Simulation summary

Task: estimate the DFT-PBE result for zinc-blende CdTe in F-43m.
Answer: V/N 35.9 Å3/atom
In the lab, it shows a volume of 34.01 Å³/atom (diffraction).

Task: estimate the DFT-r2SCAN result for ε-InSe in P-6m2.
Answer: theoretical lowest direct band-gap energy E_dir 0.698 eV
In the lab, InSe (P-6m2) shows a band gap of 1.31 eV (4 K, near-band-edge photoluminescence peak).

Q: What does PBE+D3(BJ) give for ordered GaSe₀.₅S₀.₅ in R3m?
A: The a is 3.682 angstrom, the lattice parameter c is 23.43 angstrom, the density ρ is 4.536 g/cm3, the mean nearest-neighbour distance is 2.409 angstrom and the avg. interlayer spacing is 7.810 angstrom.

Q: What does WC give for ZnSiAsBi in R3m?
A: The electronic density of states near the Fermi level (within about 0.2 eV) is 0.056 states/eV per atom.

Task: estimate the DFT-PBEsol result for the (112̄0) CuPt-type In₀.₅Ga₀.₅As surface (6.2 Å thin film).
Answer: ionisation energy 4.99 eV

Task: estimate the vdW-DF-cx result for a (11-20) film of WHfC (with a thickness of about 8 Å).
Answer: vacuum work function 3.66 eV

Q: What does DFT-PBE give for NiPdGeSi in P2₁/m?
A: The electronic density of states near the Fermi level (within about 0.2 eV) is 0.299 states/eV per atom.

Task: estimate the DFT-PBEsol result for Zr₃C₂N in P3̄1m.
Answer: a 5.622 angstrom and lattice parameter c 5.444 angstrom

Q: What does PBE+D3(BJ) give for a neutral W antisite on the Mo site (W_{Mo}) (site 1 of 2) in Mo₂WNbS₈ in P3m1 (36-site supercell)?
A: The average outward displacement of the defect's nearest neighbors is 0.000 angstrom and the maximum displacement of a host atom from its unrelaxed position is 0.007 angstrom.

Q: What does DFT-r2SCAN give for the (100) Al₅Ag surface in C2/m (7.1 Å thin film) (remark: doubtful)?
A: The electronic density of states near the Fermi level (within about 0.2 eV) is 0.482 states/eV per atom.

Task: estimate the DFT-PBEsol result for NiPdGe₂ in Pmn2₁.
Answer: formation energy -0.40 eV per atom

Task: estimate the DFT-PBE result for a neutral Sb antisite on the Te site (Sb_{Te}) (next to 3 In, 2 Sb and 1 Te) in InSbTe₃ in P1̄ (30-site supercell).
Answer: electronic density of states near the Fermi level (within about 0.4 eV) 0.356 states/eV per atom